Calculated properties

1. orthorhombic CeCuHf2N4 in Cmcm, +2.4% biaxial strain in the (001) plane: DFT-PBEsol calculated band gap E_g 0.00 eV
2. WNbCN in P4/mmm, on the lattice of CrNbCN: DFT-PBEsol density of states within about 0.4 eV of the Fermi energy 0.472 states/eV per atom
3. orthorhombic Al4Se4TeS in Pmm2, -1.5% biaxial strain in the (100) plane: HLE17 calculated smallest valence-to-conduction band gap at the same k-point 3.031 eV
4. trigonal TlGaSTe in P3m1, +1% biaxial strain in the (0001) plane: vdW-DF-C09 volume 29.1 Å³ per atom
5. tetragonal Pd2CuIn in P4/mmm, +2% biaxial strain in the (110) plane, other dimensions held: DFT-PBEsol (remark: doubtful) average band velocity magnitude at E_F 5.803 10⁵ m/s
6. tetragonal Au5Cu3 in I4mm: EAM (force field) volume 14.7 Å³ per atom
7. monoclinic C14H24CoN2O15P4 in C2/c: r2SCAN+rVV10 net spin moment 0.05 Bohr magnetons per atom
8. trigonal Ru2SiGe in P-3m1: r2SCAN+rVV10 density of states within about 0.4 eV of the Fermi energy 0.208 states/eV per atom
9. trigonal Nb3TiSi2Sn2 in P-3m1, P-3m1 order with 5% unlike pairs: M06-SX calculated band gap E_g 0.00 eV
10. tetragonal CdHg4Se2Te3 in I-4m2: DFT-PBEsol minimum optical phonon frequency ω_min at the Γ point (imaginary modes negative) 18.65 1/cm
11. monoclinic PtCu in C2: PET-OMat-S (machine-learned potential) volume 13.9 Å³ per atom
12. tetragonal MnFe3S4 in P-42m, on the lattice of MnFe3Se4: DFT-r2SCAN (remark: doubtful: so small a gap may close between the k-points) calculated band gap E_g 0.04 eV
13. SnGe2STe2 in P-3m1: DFT (LDA) (remark: doubtful: it includes the strain energy of another functional's geometry) formation energy per atom -0.18 eV per atom
14. Nb4Se3S5 in P3m1: GFN1-xTB (tight binding) (remark: doubtful: it relaxed to a cell whose proportions differ from the given one's by over 8%) density of states within about 0.4 eV of the Fermi energy 1.005 states/eV per atom
15. beta-vanadium(V) oxide in P2_1/m, +1% uniaxial strain along [010]: rev-vdW-DF2 calculated band gap E_g 1.37 eV [expt.: unstrained V2O5 (layered bulk V2O5, Pmmn): optical gap 2.35 eV (optical measurement from earlier literature)]
16. Sr2Pb2Mg2P2BiSb in Cm: vdW-DF3-opt1 calculated smallest valence-to-conduction band gap at the same k-point 0.502 eV